Computed values

| formula | space group | system | theory | remark | result | experimental value |
|---|---|---|---|---|---|---|
| trigonal HfSn3S7Te | P3m1 | indium replacing hafnium, substitution level 1/4 | rVV10 | - | substitution energy 4.01 eV | - |
| RbHgTlCl6 | P312 | - | DD-PBE0 | - | calculated widest gap near the Fermi level 4.715 eV; calculated gap between filled and empty levels 4.715 eV | - |
| Tb2O2Te | I4/mmm | - | SevenNet-l3i5 (machine-learned potential) | - | volume 19.6 Å³ per atom | volume = 19.32 Å³/atom (diffraction) |
| monoclinic nickel metasilicate | C2/c | (001) face, 4.9 Å thick | r2SCAN+rVV10 | - | largest spin moment on one atom 1.682 μB | - |
| L12 VPd3 | - | germanium replacing palladium, substitution level 1/24 | DFT-PBEsol | - | spin polarisation near the Fermi level 81.51 %; largest spin moment on one atom 1.602 μB | - |
| monoclinic CsCrP2S7 | C2 | antimony replacing sulfur (site 4 of 4), substitution level 1/28 | DFT-r2SCAN | - | net spin moment of the cell 11 μB; largest spin moment on one atom 2.947 μB | - |
| tetragonal InAl4P2As3 | I-4m2 | titanium replacing indium, substitution level 1/5 | GW (G0W0 from r2SCAN) | doubtful | calculated widest gap near the Fermi level 1.333 eV | - |
| rhombohedral Au2CuSn | R3m | lithium replacing gold (10-fold site), substitution level 1/16 | DFT-PBEsol | - | substitution energy -0.54 eV | - |
| monoclinic AlGaSeSTe | Cc | - | WC | - | volume 26.6 Å³ per atom | - |
| InAl3Sb4 | Cm | (010) surface, 8.9 Å film | DFT-PBEsol | - | surface energy 0.56 J/m² | - |
| PtPdTe3Se | - | neutral tellurium vacancy (site 1 of 3) in a sheet, supercell of 24 atoms | r2SCAN+rVV10 | - | height between the outermost atoms 7.999 Å; mean outward shift of the defect site's first shell of neighbours 0.023 Å; largest shift of a host atom 0.122 Å | - |
| Cr3Ir | Pm-3n | Ru substituting for Cr, 1 in 24 | r2SCAN+rVV10 | - | density of states within about 0.4 eV of the Fermi level 1.216 states/eV per atom | - |
| hexagonal YVN2 | P63/mmc | - | DFT-PBEsol | - | calculated gap between filled and empty levels 0.000 eV | - |
| orthorhombic Ta6Cu3Pd | Amm2 | - | PET-MAD-S 1.6 (machine-learned potential) | - | volume 15.8 Å³ per atom | - |
| Ag4SnSe5 | I4/m | (001) surface, 5.5 Å film | DFT-HSE06 | - | work function 5.89 eV | - |
| high-temperature Ru2Ge3 | - | iron replacing germanium (5-fold site), substitution level 1/24 | DFT-r2SCAN | - | lattice constant a 5.744 Å; lattice constant c 9.238 Å; mean distance from the doped site to its 2 nearest neighbours 2.451 Å; change in volume per atom -0.151 % | - |
| rhombohedral IrRh2NiAl4 | R-3m | (10-10) face, 4.8 Å thick | MACE-MPA-0 (machine-learned potential) | - | surface energy 2.02 J/m² | - |
| tetragonal Hf2Ti4In2C | I4/mmm | (101) face, 4.9 Å thick | DFT-r2SCAN | - | mean distance to the nearest neighbour 2.327 Å; distance between the film's outermost nuclei 3.480 Å; shortest distance between two atoms 2.149 Å | - |
| LaPd8Cu4 | C2/m | Au substituting for Pd (12-fold site), 1 in 16 | DFT-PBEsol | - | density of states within about 0.4 eV of the Fermi level 0.684 states/eV per atom | - |
| hexagonal Mo3Ru5 | P-6m2 | - | AM05 | - | density of states within about 0.4 eV of the Fermi level 0.960 states/eV per atom | - |
| cubic ScMnFe4 | F-43m | aluminum replacing iron, substitution level 1/16 | DFT-PBEsol | - | substitution energy -0.45 eV | - |
| tetragonal Sc3HfCu2 | P4mm | (110) face, 9.0 Å thick | DFT-r2SCAN | - | density of states within about 0.2 eV of the Fermi level 0.917 states/eV per atom; spin polarisation near the Fermi level 14.13 %; largest spin moment on one atom 0.278 μB | - |
| cubic PtCu3 | Pm-3m | tin replacing platinum, substitution level 1/8 | DFT-r2SCAN | - | lattice constant a 3.699 Å; mean distance from the doped site to its 12 nearest neighbours 2.658 Å; change in volume per atom 1.259 % | - |
| TiRh2Al | I4/mmm | (100) surface, 4.1 Å film | r2SCAN+rVV10 | - | surface energy 2.49 J/m² | - |